Computed values

formula	symmetry	case	theory	remark	ω<sub>max</sub>(Γ) [1/cm]	experimental value
Ruddlesden-Popper Sr2TiO4	I4/mmm	-0.75% biaxial strain in the (100) plane	rigid-ion Morse (force field)	without LO-TO splitting	707	unstrained Sr2TiO4 (I4/mmm): highest zone-centre phonon 578 cm⁻¹ (powder, Raman)
PbSrF<sub>4</sub>	No. 123	-	PET-MAD-S 1.6 (machine-learned potential)	without LO-TO splitting	334	-